Computed values

CaCr2Si2O8 (space group P-3c1) by PBE+U => maximum local spin moment 2.880 μB
K2FeV2O7 (space group P-421m) by r2SCAN meta-GGA => maximum local spin moment 3.610 μB
B₄Co₃O₁₂Y (space group R32, no. 155) by PBE+U => maximum local spin moment 0.000 μB
ScFeTa2O8 (space group Imm2), on the lattice of ScAlTa2O8 by DFT (PBE) => maximum local spin moment 4.003 μB
lithium manganese phosphate (LiMnPO₄) (space group Pnma, no. 62), -3% [001] uniaxial strain by r2SCAN meta-GGA (remark: not the ground state) => maximum local spin moment 4.571 μB [lab value: unstrained LiMnPO4 (Pnma): ordered moment 4.29 μB (for Mn)]
Co₂₁Ge₆In₂ (space group Fm-3m, no. 225) by DFT (PBE) => maximum local spin moment 1.850 μB
Mn₃O₁₂Pt₄Sr (space group Im-3, no. 204) by r2SCAN meta-GGA => maximum local spin moment 4.200 μB
BaMnSb2 (space group I4/mmm), -0.75% uniaxial strain along [110] by DFT (PBE) => maximum local spin moment 3.762 μB, ΔE vs. the undeformed cell 0.398 meV per atom, σ (uniaxial, tension positive) -0.513 GPa [lab value: BaMnSb2 (I4/mmm): ordered moment 3.95 μB (for Mn, at 4 K, by neutron diffraction, on a single crystal)]
O₆PbRu₂Zr (space group P4/mmm, no. 123) by HSE06 hybrid DFT => maximum local spin moment 0.642 μB
manganese selenide (MnSe) (space group R-3m, no. 166), -2% biaxial strain parallel to (0001) by HSE06 hybrid DFT => maximum local spin moment 4.429 μB
RbTiOSe (space group Pmm2) by HSE06 hybrid DFT => maximum local spin moment 0.860 μB
rhombohedral bismuth ferrite (space group R3c, no. 161), +1.5% biaxial strain parallel to (0001) by DFT (PBEsol) => maximum local spin moment 3.631 μB, ΔE vs. the undeformed cell 4.821 meV per atom, half-trace of the in-plane stress tensor (compression negative) 4.464 GPa [lab value: unstrained BiFeO3 (rhombohedrally distorted perovskite, R3c): ordered moment 4.11 μB (single crystal, for Fe)]
tolbachite (copper(II) chloride) by r2SCANh => maximum local spin moment 0.594 μB [lab value: ordered moment 0.5 μB (for Cu, at 2 K, by neutron diffraction, on a powder)]
F₈Na₅Ni (space group C2/m, no. 12) by r2SCAN meta-GGA => maximum local spin moment 2.160 μB
AgCuEu₂Sb₂ (space group P-6m2, no. 187) by DFT (PBEsol) => maximum local spin moment 6.576 μB
Fe₂Sb₄Zr₉ (space group P4/mbm, no. 127) by DFT (PBE) => maximum local spin moment 1.170 μB
AlFe₂Mn (space group R-3m, no. 166), -2% biaxial strain parallel to (11-20) by DFT-LDA => maximum local spin moment 1.889 μB, ΔE vs. the undeformed cell 14.72 meV per atom, half-trace of the in-plane stress tensor (compression negative) -11.47 GPa
MnO₆Sr₂Ti (space group P4/mmm, no. 123), at a pressure of 12 GPa by r2SCAN meta-GGA (remark: not the ground state) => maximum local spin moment 2.478 μB
MgCoO2 (space group Pmn21), -1% biaxial strain in the (010) plane by AM05 => maximum local spin moment 2.494 μB
SrSb2V2O9 (space group Aea2) by r2SCAN meta-GGA => maximum local spin moment 0.000 μB
rhombohedral iron(III) fluoride, [11-20], [1-100] shear strain component = +3.38% by PBEsol+U => maximum local spin moment 4.320 μB, ΔE vs. the undeformed cell 1.770 meV per atom, shearing stress (τ) 1.430 GPa [lab value: unstrained FeF3 (rhombohedral, R-3c): ordered moment 4.45 μB (for Fe, neutron diffraction)]
ScBi2FeO6 (space group R3) by LAK => maximum local spin moment 4.131 μB
Co₃GeS₂Sn (space group R-3m, no. 166) by DFT-LDA (remark: doubtful: the smearing may have much effect on the result) => maximum local spin moment 0.000 μB
Ni₃O₈Ta₂ (space group P-1, no. 2) by r2SCAN meta-GGA => maximum local spin moment 1.690 μB
Cl₆VZr (space group Fm-3m, no. 225), fixed ZrTaCl₆ cell by r2SCAN meta-GGA => maximum local spin moment 2.542 μB
BaO₉Ru₃Sr₂ (space group Cmmm, no. 65), -4.5% biaxial strain in (100), no Poisson relaxation by DFT (PBE) (remark: doubtful) => maximum local spin moment 0.915 μB
cesium manganese iodide (CsMnI₃) (space group P6₃/mmc, no. 194), [1-100], [0001] shear strain component = +1.2% by DFT (PBE) => maximum local spin moment 4.224 μB, ΔE vs. the undeformed cell 0.021 meV per atom, shearing stress (τ) 0.009 GPa [lab value: unstrained CsMnI3 (P63/mmc): ordered moment 3.7 μB (powder, for Mn, neutron diffraction)]
EuZnAlP2 (space group P21/m) by DFT (PBE) => maximum local spin moment 6.549 μB
HfWTi2O8 (space group Imm2), -0.8% uniaxial strain along [010] by r2SCAN meta-GGA => maximum local spin moment 1.134 μB, ΔE vs. the undeformed cell 0.881 meV per atom, σ (uniaxial, tension positive) -2.909 GPa
LiMnO₆Si₂ (space group C2/c, no. 15) by r2SCAN meta-GGA => maximum local spin moment 3.760 μB
As₆Gd₅Mg₂ (space group Pbam, no. 55) by PBE+U => maximum local spin moment 6.960 μB
CrNaSe₂ (space group R-3m, no. 166), +1.5% [1-100] uniaxial strain by DFT (PBEsol) => maximum local spin moment 2.802 μB, ΔE vs. the undeformed cell 1.153 meV per atom, σ (uniaxial, tension positive) 1.342 GPa [lab value: unstrained CrNaSe2 (R-3m): ordered moment 2.36 μB (for Cr, powder neutron diffraction)]